Simulation summary

EAM (force field) run on Pt2Al3 (space group P-3m1), at 16 GPa finished: volume = 14.8 Å³ per atom
SevenNet-l3i5 (machine-learned potential) run on Ge3Si5 (space group Pm, no. 6) finished: volume = 21.5 Å³ per atom
DFT (LDA) run on Cd2SSe (space group R3m, no. 160) finished: volume = 25.7 Å³ per atom
SCAN run on delta-H2Ti, -1.2% uniaxial strain along [111] finished: volume = 7.1 Å³ per atom [experiment: unstrained H2Ti (Fm-3m): volume 7.25 Å³/atom (diffraction)]